| compound | symmetry | system | method | remark | result | experimental value |
|---|---|---|---|---|---|---|
| Pb7SSe4Te2 | I4mm | neutral Pb vacancy (site 3 of 7), 28-atom cell | HISS | - | calculated largest eigenvalue gap in the neighborhood of the Fermi level 0.733 eV; calculated electronic gap between occupied and empty levels 0.733 eV | - |
| HfCrAl4 | Pmma | - | DFT (PBEsol) | - | average volume per atom 16.3 Å³/atom | - |
| Hf1 Mo1 N1(110) slab | P4/nmm, tetragonal | 9.0 Å film | DFT (r2SCAN) | - | E_vac − EF 3.65 eV | - |
| Co1 I2 O6(001) slab | P2_1, monoclinic | 9.3 Å film | DFT (PBEsol) | - | surface energy σ 0.54 J m⁻² | - |
| C4 Nb1 Ta3 | R-3m, rhombohedral | - | AM05 | - | density of electronic states g(E) within roughly 0.4 eV on either side of the Fermi level 0.329 states/eV per atom | - |
| In2 La1 Pd4 | I4/mmm, tetragonal | - | DFT (LDA) | doubtful: it includes the strain energy of another functional's geometry | formation energy per atom -0.68 eV/atom | - |
| 1T-VSe2 | P-3m1 | - | r2SCAN+D3(BJ) | - | cell parameter a 3.404 Å; cell length c 6.073 Å; mass density 5.693 g/cm3; mean nearest-neighbour (NN) spacing 2.490 Å; mean V–neighbor distance (6 nearest neighbors) 2.490 Å | a = 3.355, c = 6.108 Å (1T trigonal, powder x-ray diffraction) |
| Cu2 O5 Sr3(010) slab | Immm, orthorhombic | 3.9 Å film | DFT (r2SCAN) | - | mean nearest-neighbour (NN) spacing 2.057 Å; z_max − z_min of the slab's atomic positions 3.000 Å; shortest nearest-neighbor distance 1.885 Å | - |
| Cs1 H3 Li2 O3 | P2_1/m, monoclinic | - | GW (G₀W₀@r2SCAN) | - | calculated largest eigenvalue gap in the neighborhood of the Fermi level 7.044 eV; calculated electronic gap between occupied and empty levels 7.044 eV | - |
| Au2 Cu1 Ta1 | P4mm, tetragonal | - | DFT (PBEsol) | - | elastic Debye temperature θD 225.5 K | - |
| Al4 Co1 Pt1 Ru2 | Cmmm, orthorhombic | - | hybrid DFT (HSE06) | - | density of electronic states g(E) within roughly 0.4 eV on either side of the Fermi level 0.240 states/eV per atom; spin polarisation near the Fermi level -3.28 %; maximum local spin moment 1.406 μB | - |
| Nb2 Si2 V1 | P4/mbm, tetragonal | neutral Va_Nb, 30-atom cell, from the pure elements | hybrid DFT (HSE06) | doubtful: it includes the strain energy of another functional's geometry | defect formation enthalpy ΔHf 3.15 eV | - |
| ZrV2B2 | I4/mmm | - | hybrid DFT (HSE06) | doubtful: it includes the strain energy of another functional's geometry | formation energy per atom -0.74 eV/atom | - |
| Ti2ZrMoTe8 | - | sheet | DFT (PBEsol) | - | density of electronic states g(E) within roughly 0.4 eV on either side of the Fermi level 0.597 states/eV per atom; spin polarisation near the Fermi level -2.69 %; maximum local spin moment 0.610 μB | - |
| La4 P1 Se3 | I4/mmm, tetragonal | - | DFT (PBEsol) | - | formation energy per atom -1.95 eV/atom | - |
| In2TeS | Pmn21 | - | DFT (r2SCAN) | doubtful: it relaxed to a cell whose proportions differ from the given one's by over 8% | average volume per atom 30.1 Å³/atom | - |